Y2NCl3 (C2/m): theory against experiment

Volume: measured: 21.86 Å³/atom (diffraction) | calculated: DFT-PBE 25.14 Å³/atom